We ran PBE+D3(BJ) on WNbS3Te in P3m1, no. 156 and found that its density of states within about 0.2 eV of the Fermi energy is 0.700 states/eV per atom, its stiffness matrix element C11 is 78.44 GPa, its stiffness matrix element C12 is 91.35 GPa, its stiffness matrix element C13 is 22.70 GPa, its stiffness matrix element C33 is 72.94 GPa and its stiffness matrix element C44 is 18.55 GPa. When Hf2Zr3O10 in I4/mmm, no. 139 (+2% biaxial strain parallel to (001), zero out-of-plane strain) is calculated with PET-OMAD-S (machine-learned potential), the E_strain is 16.38 meV per atom and the average of the two in-plane principal stresses (tension taken as positive) is 11.61 GPa. When Ru4GeSi3 in R3 is calculated with MACE-MPA-0 (machine-learned potential), the average volume per atom is 13.6 Å3/atom. When CrMoO6 in P21/m, no. 11 ((001) plane strained biaxially by -2.25%) is calculated with AM05, the average electron effective mass is 1.21 m0. We ran hybrid DFT (HSE06) on cubic strontium titanate in Pm-3m, no. 221 and found that its calculated VBM–CBM gap is 3.24 eV. Experimentally, it has a band gap of 3.2 eV (cubic perovskite). When BaAg2Se2 in I4/mmm (-1% biaxial strain in the (001) plane) is calculated with DFT (PBE), the min. optical phonon freq. at Γ (imag. as negative) is 44.17 cm^-1. When LiSbSe2 in P3m1, no. 156 is calculated with DFT (PBE), the average volume per atom is 29.9 Å3/atom. When a sheet of ZrSnSe4 (on the lattice of TiSnSe4) is calculated with PBE+SOC, the density of states within about 0.2 eV of the Fermi energy is 0.207 states/eV per atom. We ran HSE06@PBE on a sheet of Ga4TeSeS2 (remark: doubtful) and found that its electron affinity (EA) is 3.50 eV. When TlI-type tin monosulfide is calculated with GW (G0W0 from PBE), the calculated VBM–CBM gap is 0.66 eV. As measured, SnS (Pnma) has a band gap of 1.08 eV (300 K, optical absorption). We ran DFT (PBE) on fcc platinum and found that its electronic density of states at the Fermi level N(E_F) is 2.096 states/eV per atom, its Fermi-surface average of v_F is 3.826 10⁵ m/s, its Hill-averaged shear modulus G_H is 54.60 GPa, its polycrystalline Young's modulus (Hill) is 152.5 GPa, its stiffness matrix element C11 is 302.4 GPa and its stiffness matrix element C12 is 217.9 GPa. Experimentally, it has a shear modulus of 64 GPa (approximate, depends on sample preparation), a Young's modulus of 168 GPa (fcc), a C11 of 347 GPa (fcc) and a C12 of 251 GPa (fcc). When pyrite-type palladium diselenide (-1% uniaxial strain parallel to [111]) is calculated with DFT (PBEsol), the calculated VBM–CBM gap is 0.00 eV. As measured, unstrained PdSe2 (Pbca) has a band gap of 0.4 eV (powder, resistivity).